Calculations on SrZrRhAl (F-43m) with WC yield a hole effective mass (harmonic mean over directions) of 0.256 m0.
With RPA@r2SCAN, we obtain for cubic Al8AuPt3 (Pm-3m) a heat of formation of -0.8 eV per atom.
Calculations on Si5C (Cm) with HSE06 yield a DOS near EF (about ±0.4 eV) of 0.039 states/eV per atom.
With HSE06, we obtain for Mg2CaBN3 (P63/mmc) (-1% biaxial strain in the (0001) plane) a calculated energy gap of 0.9 eV.
With r²SCAN, we obtain for hexagonal Mn3Ge (P63/mmc) (+1.2% biaxial strain in the (11-20) plane) a V/N of 14 Å³/atom.
Calculations on Mg4ScAg3 (Im-3m) with r2SCAN-L yield a heat of formation of 0.0 eV per atom.
With vdW-DF3-opt2, we obtain for tetragonal ZnPt4Ge2 (P4/mmm) a DOS near EF (about ±0.2 eV) of 0.311 states/eV per atom.
Calculations on hexagonal Al3P2As (P6_3mc) with r²SCAN yield an electron effective mass m* of 0.34 m0.
With optB88-vdW, we obtain for tetragonal RhRuSrAs2 (I-4m2) an elastic stiffness constant C33 of 93.22 GPa, an elastic stiffness constant C44 of 18.78 GPa, a VRH Poisson's ratio of 0.320, a longitudinal sound velocity vl (polycrystalline) of 4.268 km/s, a S-wave velocity of the polycrystalline material of 2.197 km/s and a Debye temperature from elastic constants of 268.9 K.
With PBEsol, we obtain for triclinic SnAg2GeAs2 (P1) a V/N of 22 Å³/atom.
Calculations on cubic LaAg (Pm-3m) with PBEsol yield a V/N of 26 Å³/atom. Experimentally, it has a volume of 26.58 Å³/atom (diffraction).
Calculations on orthorhombic Al4RhTi (Cmmm) with HISS+SOC yield a calculated energy gap of 0.0 eV.
With PBEsol, we obtain for cubic MoMgSrBaO6 (F-43m) (at 15 GPa) a calculated Eg (direct) of 2.299 eV.
With r²SCAN, we obtain for triclinic Sn2Cu4S2TeSe3 (P1) a maximum zone-centre phonon frequency ω_max of the modelled cell of 282.9 cm-1 and a mixing enthalpy with respect to Cmc21 Cu2SnSSe2 and Cmc21 Cu2SnSTe2 of 5.948 meV atom⁻¹.
Calculations on trigonal ordered ZnS0.8Te0.2 (P3m1) (uniaxially strained by -1% along [1-100]) with PBEsol yield an E(ε) − E(0) of 0.569 meV atom⁻¹ and a uniaxial tensile stress (negative in compression) of -0.869 GPa.
Calculations on orthorhombic SnHfGe2O8 (Cmm2) with LDA (remark: doubtful: it includes the strain energy of another functional's geometry) yield a heat of formation of -2.5 eV per atom.